Calculated properties

Calculations on GaP in R-3m, No. 166 (under biaxial strain of +1% in the (11-20) plane) with r2SCAN yield a volume per atom of 20.7 A^3/atom. In the lab, unstrained GaP (F-43m) shows a volume of 20.24 Å³/atom (diffraction).